{"formula": "HfZr2VO8", "sg": "No. 115", "xc": "optB88-vdW", "net magnetic moment μ [μB per atom]": 0.08}
{"formula": "B3 zinc monoxide", "measured": "ZnO (P63mc): highest zone-centre phonon 551.7 cm⁻¹ (single crystal, 10 K, inelastic neutron scattering)", "xc": "WC", "remark": "without LO-TO splitting", "top zone-centre optical mode [cm^-1]": 386}
{"formula": "trigonal iridium ditelluride", "xc": "rVV10", "frequency of the lowest Γ-point optical mode (negative values denote imaginary frequencies) [cm^-1]": 111.3}
{"formula": "Ge2Si", "sg": "No. 44", "xc": "DFT (PBEsol)", "bulk modulus B0 [GPa]": 78}